[rVV10] As3PS6 (P21): G_VRH = 11.79 GPa, aggregate Young's modulus Y (VRH) = 29.91 GPa, maximum zone-centre vibrational frequency of the computational cell = 438.5 1/cm, ΔE_mix vs. P21/c As2S3 and P21/c P2S3 = -1.018 meV atom⁻¹, Poisson's ratio from the Hill-averaged bulk and shear moduli = 0.269
[mBEEF] MoZnAl2 (I-4m2): heat of formation = -0.31 eV per atom
[MACE-MPA-0 (machine-learned potential)] Cd2Si3GeO10 (P-1): minimum optical phonon frequency ω_min at the Γ point (imaginary modes negative) = 71.21 1/cm
[DFT-PBEsol] In3GaPSb3 (Pm): G_VRH = 22.46 GPa, aggregate Young's modulus Y (VRH) = 58.36 GPa, Poisson's ratio from the Hill-averaged bulk and shear moduli = 0.299, Vickers hardness HV from an empirical formula = 3.392 GPa, longitudinal sound velocity vl (polycrystalline) = 3.779 km s⁻¹, polycrystalline transverse sound velocity = 2.023 km s⁻¹
[SCAN] ScRh3 (Pm-3m): cell volume per atom = 14.8 Å³/atom [observed: volume = 14.81 Å³/atom (diffraction)]
[DFT-PBEsol] V2O (P-3m1): in-plane ρλ product = 9.106 10⁻¹⁶ Ω m², ρ0λ along c = 36.21 10⁻¹⁶ Ω m²
[PET-OMat-S (machine-learned potential)] V4Mn2Ir5Ru (I4/mmm): heat of formation = -0.26 eV per atom
[r²SCAN+SOC] La2CuSi (Amm2): density of states N(E) averaged over approximately EF ± 0.2 eV = 0.928 states/eV per atom, mean Fermi velocity ⟨vF⟩ = 2.474 10⁵ m/s
[DFT (r2SCAN)] t-lanthanum niobate, ε_biax = +1.6% in the (001) plane: static dielectric constant ε0 = 17.0 [observed: unstrained LaNbO4 (C2/c): static permittivity = 19.3 (ceramic, microwave frequency)]
[vdW-DF2] Ba2SrRuO6 (I4/m), -1.5% equibiaxial strain in (001), other strain components zero (remark: not the ground state): density of states N(E) averaged over approximately EF ± 0.2 eV = 0.494 states/eV per atom, spin polarization near EF = 94.13 %, max. atomic spin moment ms = 1.195 μ_B
[SevenNet-l3i5 (machine-learned potential)] Hf3CN2 (I4/mmm): cell volume per atom = 12.0 Å³/atom
[PBEsol+DMFT] Mn6N (P-31m), ε_biax = +1.6% in the (0001) plane: largest long-lived d-shell local moment in the paramagnetic state = 0.630 μ_B, instantaneous d-shell moment (maximum over sites) = 2.192 μ_B, quasi-particle mass in units of the bare band mass = 1.836
[hybrid DFT (HSE06)] Ca2PH (P-3m1): computed energy band gap = 1.41 eV
[GLLB-SC] CsKLi2ZrSe4 (P2), uniaxially strained by -3% along [100]: computed direct band gap = 4.299 eV
[hybrid DFT (HSE06)] RbAu3Se2 (P-3m1) (remark: doubtful: two programs disagree under PBEsol): lattice parameter c = 5.654 Å [observed: a = 6.112, c = 5.224 Å (diffraction)]
[DFT-PBEsol] BaCaAs2 (P-6m2), uniaxially strained by +1% along [1-100]: strain energy per atom = 0.516 meV atom⁻¹, tension-positive uniaxial stress = 0.570 GPa
[mBJ] HgZnSe2 (Pmc2_1): reciprocal of the direction-averaged inverse hole effective mass = 0.333 m_0
[hybrid DFT (HSE06)] ZrMoNiSi3 (Amm2) (remark: without LO-TO splitting): highest optical phonon frequency at Γ = 388 1/cm
[DFT (r2SCAN)] Sc3Ir2Ag (Cmmm), at the lattice parameters of Sc3Ir2Cu: density of states N(E) averaged over approximately EF ± 0.2 eV = 0.471 states/eV per atom, direction-averaged Drude plasma frequency = 5.142 eV, bulk resistivity × MFP, directional mean = 11.50 10⁻¹⁶ Ω m²
[SevenNet-0 (machine-learned potential)] AgCuSi (P-6m2) (remark: doubtful: it relaxed to a cell whose proportions differ from the given one's by over 8%): C44 = 12.64 GPa, Poisson's ratio from the Hill-averaged bulk and shear moduli = 0.421
[DFT (r2SCAN)] cubic perovskite BaFeO3, ε_biax = -1.2% in the (111) plane: lattice constant a = 3.916 Å, calculated density = 6.672 g/cm^3, ⟨dNN⟩ = 2.117 Å, shortest Fe nearest-neighbour distance = 1.958 Å, maximum distance from Fe to its first-shell neighbors = 1.958 Å, strain component in the direction normal to (111) = 0.598 % [observed: unstrained BaFeO3 (cubic perovskite, Pm-3m): a = 3.97 Å (powder); unstrained BaFeO3 (perovskite type): density = 6.303 g/cm³ (X-ray cell volume)]
[DFT (r2SCAN)] Nb3Mo5 (Im-3m): bulk modulus K = 238 GPa
[hybrid DFT (HSE06)] Sc6SiGeC2 (Fm-3m), ε_biax = -1.6% in the (001) plane: computed energy band gap = 0.00 eV
[AM05] Rb3TeF (Pm-3m): cell volume per atom = 34.1 Å³/atom
[r²SCAN-L] V2Pt3Zn (P4/mmm): density of states N(E) averaged over approximately EF ± 0.4 eV = 0.710 states/eV per atom
[MS-PBEl] WRhPt (Imm2): heat of formation = -0.34 eV per atom
[hybrid DFT (HSE06)] HgBe3Te4 (Amm2): minimum optical phonon frequency ω_min at the Γ point (imaginary modes negative) = 31.81 1/cm
[DFT-PBEsol] SrLaPd4As4 (Cmmm): cell volume per atom = 19.2 Å³/atom
[PET-OMat-S (machine-learned potential)] TaNb3AsP3 (Pmm2): cell volume per atom = 16.5 Å³/atom
[SCAN+rVV10] AgCuV2O4 (P-6m2): density of states N(E) averaged over approximately EF ± 0.2 eV = 0.403 states/eV per atom, spin polarization near EF = 80.04 %, max. atomic spin moment ms = 1.466 μ_B
[DFT-PBEsol] CdHg3ZnS5 (R3m): cell volume per atom = 23.9 Å³/atom
[DFT-PBEsol] ScGaAl2N4 (P4mm), under 6 GPa pressure: cell volume per atom = 9.2 Å³/atom